First-principles data

EuHgSnS4 (Pnn2) was studied in PBE+U, where its cell length a equals 10.56 Å, its b lattice parameter equals 10.65 Å and its unit-cell parameter c equals 6.658 Å. Within DFT (PBE), Li2PbNAs (P4/mmm) is found to have a cell length a of 4.166 Å, a unit-cell parameter c of 4.733 Å, a mass density of 6.267 g/cc and a mean distance to the closest neighbouring atom of 2.312 Å. Within DFT (PBE), Li6Hf2O7 (C2/c) (+1.2% uniaxial deformation along [100]) is found to have a cell length a of 10.55 Å, a b lattice parameter of 5.961 Å, a unit-cell parameter c of 10.16 Å, a mass density of 5.396 g/cc, a mean distance to the closest neighbouring atom of 2.009 Å and a shortest Hf–X distance (X in the first shell) of 2.033 Å. When Li6Hf2O7 (C2/c) is measured, a = 10.416, b = 5.968, c = 10.159 Å (powder X-ray diffraction, on the paper's own axes). Within DFT (PBEsol), Sc3Al2N5 (R-3m) (-1% uniaxial deformation along [0001]) is found to have a cell length a of 3.059 Å, a unit-cell parameter c of 36.96 Å, a mass density of 4.306 g/cc, a mean distance to the closest neighbouring atom of 2.141 Å, a shortest Al–X distance (X in the first shell) of 2.085 Å and a distance from aluminum to the furthest atom in its first coordination sphere of 2.106 Å. Within DFT (PBE), cubic lutetium oxide is found to have a cell length a of 10.47 Å, a mass density of 9.213 g/cc, a mean distance to the closest neighbouring atom of 2.219 Å and a shortest interatomic distance involving Lu of 2.215 Å. When it is measured, a = 10.391 Å and the density is 9.42 g/cm³ (cubic, 293 K). Within DFT (PBEsol), CaCo2HfO6 (R32) is found to have a cell length a of 5.268 Å, a unit-cell parameter c of 11.92 Å, a mass density of 7.522 g/cc and a mean distance to the closest neighbouring atom of 1.932 Å. Within DFT (PBEsol), In2SiGeO7 (Cm) (-1.6% uniaxial deformation along [001]) is found to have a cell length a of 6.629 Å, a b lattice parameter of 8.829 Å, a unit-cell parameter c of 4.771 Å, a mass density of 5.378 g/cc, a mean distance to the closest neighbouring atom of 1.762 Å and a shortest O–X distance (X in the first shell) of 1.612 Å. Ba3In2O6 (I4/mmm) was studied in DFT (PBEsol), where its cell length a equals 4.183 Å, its unit-cell parameter c equals 21.52 Å, its mass density equals 6.505 g/cc, its mean distance to the closest neighbouring atom equals 2.243 Å, its shortest In–X distance (X in the first shell) equals 2.073 Å and its distance from indium to the furthest atom in its first coordination sphere equals 2.129 Å. In experiments on it, a = 4.187, c = 21.704 Å (diffraction). HfZr2O6 (C2) (-3% uniaxial deformation along [001]) was studied in DFT (PBE), where its cell length a equals 10.89 Å, its b lattice parameter equals 6.292 Å, its unit-cell parameter c equals 6.616 Å, its mass density equals 3.347 g/cc, its mean distance to the closest neighbouring atom equals 1.958 Å and its shortest O–X distance (X in the first shell) equals 1.957 Å. CrNiSe2 (P-3m1) (at a pressure of 7.5 GPa) was studied in DFT (PBEsol), where its cell length a equals 3.516 Å, its unit-cell parameter c equals 5.463 Å, its mass density equals 7.626 g/cc, its mean distance to the closest neighbouring atom equals 2.437 Å, its shortest Cr–X distance (X in the first shell) equals 2.468 Å and its distance from chromium to the furthest atom in its first coordination sphere equals 2.732 Å. Within DFT (PBEsol), BaSrFeBiO6 (F-43m) (at a pressure of 4 GPa) (remark: not the ground state) is found to have a cell length a of 8.104 Å, a mass density of 7.311 g/cc and a mean distance to the closest neighbouring atom of 2.091 Å. BaTiTe2H2 (Pmm2) (+1.5% biaxial strain parallel to (100)) was studied in DFT (PBE), where its cell length a equals 3.817 Å, its b lattice parameter equals 4.264 Å, its unit-cell parameter c equals 7.699 Å, its mass density equals 5.862 g/cc, its mean distance to the closest neighbouring atom equals 2.368 Å and its shortest H–X distance (X in the first shell) equals 1.812 Å. Within DFT (PBEsol), ScTaB2 (Pmn21) (+0.75% uniaxial deformation along [010]) is found to have a cell length a of 3.132 Å, a b lattice parameter of 6.479 Å, a unit-cell parameter c of 4.695 Å, a mass density of 8.629 g/cc, a mean distance to the closest neighbouring atom of 2.142 Å and a shortest Ta–X distance (X in the first shell) of 2.386 Å. B2 RuAl (Pm-3m) was studied in DFT (r2SCAN), where its cell length a equals 2.983 Å, its mass density equals 8.012 g/cc, its mean distance to the closest neighbouring atom equals 2.583 Å, its shortest Al–X distance (X in the first shell) equals 2.583 Å and its distance from aluminum to the furthest atom in its first coordination sphere equals 2.583 Å. When it is measured, a = 2.992 Å (diffraction) and the density is 7.95 g/cm³ (B2). TiTaC2 (P4/mmm) was studied in DFT (PBEsol), where its cell length a equals 3.097 Å, its unit-cell parameter c equals 4.372 Å, its mass density equals 10.01 g/cc, its mean distance to the closest neighbouring atom equals 2.186 Å, its shortest Ta–X distance (X in the first shell) equals 2.186 Å and its distance from tantalum to the furthest atom in its first coordination sphere equals 2.190 Å. ScGe2SbTe5 (P3m1) was studied in rev-vdW-DF2, where its cell length a equals 4.214 Å, its unit-cell parameter c equals 17.07 Å, its mass density equals 6.012 g/cc and its mean distance to the closest neighbouring atom equals 2.931 Å.